Task: estimate the revPBE result for galena (PbS) (uniaxial strain ε = +1.2% along [001]) (remark: doubtful: the differences between the cells may be largely numerical noise or rounding; without LO-TO splitting).
Answer: highest phonon wavenumber at q = 0 (without LO–TO splitting) 60 cm⁻¹
In experiments on unstrained PbS (Fm-3m), the highest zone-centre phonon is 65 cm⁻¹ (at 300 K).

Task: estimate the DFT (PBEsol) result for In2GaTe2Se (Immm) (at 3 GPa).
Answer: cell volume per atom 25 Å^3/atom

Q: What does rev-vdW-DF2 give for L12 LaSn3 (remark: without LO-TO splitting)?
A: The highest phonon wavenumber at q = 0 (without LO–TO splitting) is 133 cm⁻¹.

Q: What does DFT (LDA) give for SnSi4C5 (R3m)?
A: The formation enthalpy is 0.1 eV/atom.

Q: What does DFT (PBE) give for NaLaVO4 (I4mm)?
A: The DOS within ~0.2 eV of EF is 0.508 states/eV per atom, the spin polarisation in the vicinity of the Fermi level is 87.45 % and the highest spin magnetic moment among all atomic sites is 0.746 Bohr magnetons.

Task: estimate the DFT (PBE) result for K3NaCu4Mo4N8 (I-4m2) (at 6 GPa) (remark: doubtful).
Answer: a 7.179 Å and d_max from N to its first coordination shell 2.106 Å

Q: What does DFT (r2SCAN) give for YLuAl2O6 (P-3m1) (-2% (10-10) biaxial strain)?
A: The hole effective mass mh* harmonically averaged over directions is 1.260 m0, the elastic strain energy is 9.423 meV atom⁻¹ and the direction-averaged in-plane stress σip (positive for tension) is -6.328 GPa.

Q: What does DFT (PBEsol) give for In3PAsSb (P3m1)?
A: The a is 4.355 Å, the length of lattice vector c is 10.71 Å, the crystallographic density Dx is 5.401 g/cc and the mean NN distance is 2.622 Å.

Q: What does DFT (PBE) give for K2TaNbO6 (P4/mmm)?
A: The crystallographic density Dx is 5.703 g/cc, the mean NN distance is 2.179 Å, the a is 5.693 Å, the length of lattice vector c is 4.025 Å and the average nearest-neighbor distance at the 8-coordinate K site is 2.846 Å.

Q: What does DFT (LDA) give for W2MoSi6 (C2/m) (remark: doubtful)?
A: The DOS within ~0.2 eV of EF is 0.092 states/eV per atom.

Q: What does PBE+D3(BJ) give for Mo2S3Se (P3m1) (+1.2% uniaxial strain along [11-20])?
A: The strain averaged over the two transverse directions is -0.221 %.

Q: What does DFT (PBE) give for a two-dimensional (2D) nanosheet of GeSb2Te4 (biaxial strain ε∥ = +1%) (remark: doubtful: the gap is so narrow that the bands may be inverted)?
A: The electron effective mass is 0.09 m0.

Task: estimate the DFT (LDA) result for GaAl5P3Sb3 (Cm) (uniaxial strain ε = -1% along [010]).
Answer: d_max from P to its first coordination shell 2.457 Å and strain averaged over the two transverse directions 0.276 %

Q: What does DFT (LDA) give for ordered Si0.5Sn0.5 (P3m1) (remark: without LO-TO splitting)?
A: The highest phonon wavenumber at q = 0 (without LO–TO splitting) is 459 cm⁻¹.

Q: What does PW91 give for a two-dimensional (2D) nanosheet of Cu2WS2Se2 (biaxial strain ε∥ = +1.6%) (remark: doubtful)?
A: The valence band maximum below the vacuum level is 5.5 eV.

Q: What does DFT (LDA) give for Na2NiO2 (Immm) (uniaxial strain ε = +3% along [100])?
A: The lowest optical-branch frequency at the BZ center (negative for an imaginary mode) is 154.6 cm⁻¹.

Q: What does DFT (PBEsol) give for NbWCo4 (F-43m) (uniaxial strain ε = -1.5% along [001])?
A: The crystallographic density Dx is 11.98 g/cc, the mean NN distance is 2.440 Å, the shortest Co–neighbor distance in the first coordination shell is 2.311 Å, the d_max from Co to its first coordination shell is 2.344 Å and the strain averaged over the two transverse directions is 0.484 %.

Q: What does DFT (PBEsol) give for Li5ZrNAs2 (P4/mmm)?
A: The bulk elastic modulus is 66 GPa.

Task: estimate the rev-vdW-DF2 result for PbSi4CGe4 (R3m) (at 4 GPa).
Answer: cell volume per atom 20 Å^3/atom

Task: estimate the SevenNet-l3i5 (machine-learned potential) result for Ba3Zr2HfO9 (P-3m1).
Answer: formation enthalpy -3.3 eV/atom

Q: What does DFT (LDA) give for ordered PbS0.5Se0.5 (R-3m)?
A: The computed lowest direct band-gap energy E_dir is 0.288 eV.
Experimentally, PbS0.5Se0.5 (alloy, Fm-3m) has a band gap of 0.33 eV (300 K).

Task: estimate the EAM (force field) result for Ag (R-3m) (at 8 GPa).
Answer: cell volume per atom 16 Å^3/atom
Experiment gives Ag (Fm-3m) at ambient pressure a volume of 16.87 Å³/atom (diffraction).

Q: What does DFT (PBE) give for CdHgBe2S4 (P3m1)?
A: The cell volume per atom is 20 Å^3/atom.

Q: What does DFT (LDA) give for NiO (R-3m)?
A: The highest spin magnetic moment among all atomic sites is 1.189 Bohr magnetons.
In the lab, NiO (R-3m) shows an ordered moment of 2 μB (rhombohedral, for Ni, neutron diffraction).